crystal, space group, theory, remark, theoretical band gap [eV], measured
P2Cl4, P-1, rev-vdW-DF2, -, 2.20, -
RhTm3O6, R-3, HSE, 4f levels left out, 3.88, -
Na3BiO4, P2/c, HSE, -, 2.58, "band gap 2.61 eV (monoclinic, powder)"
BiBaF5, P2_1/c, HSE, -, 6.52, -
ScCeGe, I4/mmm, r²SCAN, -, 0.00, -
Bi2O2Te, I4/mmm, r²SCAN, without spin-orbit coupling, 0.13, -
Pd4S, P-421c, r²SCAN, -, 0.00, -
CaCr2Se4, P2/m, r²SCAN, -, 0.66, -
In2GeSe, P-4m2, HSE06 with spin-orbit coupling, -, 0.17, -
AlHg2AgS4, I-42m, HSE, -, 1.57, -
In5P3S3, Cm, GW (G0W0@HSE06), -, 2.13, -
Ta2FeS6, P1, r2SCAN+U, -, 0.55, -
MgAg2GeTe4, I-4, r²SCAN, -, 0.65, -
ScLiO2, I4_1/amd, r2SCANh, -, 5.49, -
Pt2CuCa7O12, C2, HSE, -, 3.18, -
Cs6OCl4, R-3c, HSE, -, 3.24, -